Simulation summary

Compound; Symmetry; System; Theory; Remark; Volume [Å^3/atom]; experiment
Nb3Cu; Cmmm, No. 65; -; PET-MAD-S 1.6 (machine-learned potential); -; 16.6; -
TiMoRu; P4/nmm, No. 129; -; LDA; -; 14.3; -
TaW5Li4; Cmmm, No. 65; -; LDA; -; 15.1; -
KTlPb2Cl6; R3, No. 146; (10-10) plane strained biaxially by +3%; r²SCAN; -; 34.2; -
GaBiO4; Cmmm; -; PBEsol; -; 11.9; -
Sr2N2Cl; C2/c, No. 15; (001) plane strained biaxially by -2%; r²SCAN; -; 19.4; -
Ta2NbSi2; P4/mbm, No. 127; -; PBEsol; -; 15.5; -
CaCdAsH; P6_3mc, No. 186; -; r²SCAN; -; 20.2; -
Na3CrH6; R-3, No. 148; -; r²SCAN; -; 11.2; -
barium trisulfide; P-42_1m, No. 113; (001) plane strained biaxially by +0.5%; LDA; -; 23.1; unstrained BaS3 (P21212): volume = 24.16 Å³/atom (diffraction)
chromium disilicide; Fddd, No. 70; (001) plane strained biaxially by +3%; r2SCAN+rVV10; -; 11.9; unstrained CrSi2 (P6422): volume = 12.02 Å³/atom (diffraction)
MoPt4; I4/m, No. 87; -; HSE06; -; 15.0; -
RbCa2TaO5; Immm; -; optB88-vdW; -; 14.8; -
NbVW; I4mm, No. 107; -; r²SCAN; -; 15.7; -
Hf2TiSiC4; P3m1, No. 156; 2 GPa; HSE06; -; 13.6; -
AlSiCN; P3m1, No. 156; -; LDA; -; 10.2; -
Sc6InN7; Immm; -; PBEsol; -; 11.4; -
selenium hexafluoride; Im-3m, No. 229; 8 GPa; HSE06+D3; -; 12.3; -
RbCl3; R-3m; -; MACE-MPA-0+D3(BJ) (machine-learned potential); -; 44.5; -
MgCdSe2; I4_1/amd, No. 141; -; vdW-DF2; -; 24.3; -
full-Heusler MnCo2Sn; -; (001) plane strained biaxially by -3%; PBEsol; -; 12.6; unstrained MnCo2Sn (Fm-3m): volume = 13.57 Å³/atom (diffraction)
Na2HfI6; R-3, No. 148; -; rVV10; -; 37.4; -
GaNbO4; P2/c; -; PBEsol; -; 10.6; GaNbO4 (C2): volume = 12.59 Å³/atom (diffraction)
LiBaP; Cmcm, No. 63; -; optB88-vdW; -; 25.9; -
Mg4CdSe5; R3m, No. 160; -; LDA; -; 26.3; -
Sc4S3O4; Amm2, No. 38; -; SCAN+rVV10; -; 14.1; -
CaSnS2; P4/mmm, No. 123; -; vdW-DF3-opt2; doubtful: the k-mesh, or the interpolation on it, may be too coarse; 23.5; -
Rb2NaInI4; P2/m, No. 10; (100) plane strained biaxially by -0.75%; r²SCAN; -; 44.2; -
IrF3; R-3c; -; PBEsol; -; 12.1; volume = 12.13 Å³/atom (diffraction)
MgCdSi2As4; I-4, No. 82; -; PET-MAD-S 1.6+D3(BJ) (machine-learned potential); -; 23.3; -
ZrSSe; C2/m; -; rVV10; -; 25.4; -
LaPdGe2Si; I4mm, No. 107; -; MACE-MPA-0 (machine-learned potential); -; 20.0; -